1. hexagonal ZrP: PBEsol calculated density 5.599 g/cm³, average nearest-neighbor distance ⟨d_NN⟩ 2.595 Å, length of lattice vector a 3.661 Å, lattice constant c 12.49 Å, mean bond length between the P site and its 6 nearest neighbours 2.629 Å [measured: density = 5.57 g/cm³ (β, X-ray), a = 3.684, c = 12.554 Å (powder X-ray diffraction)]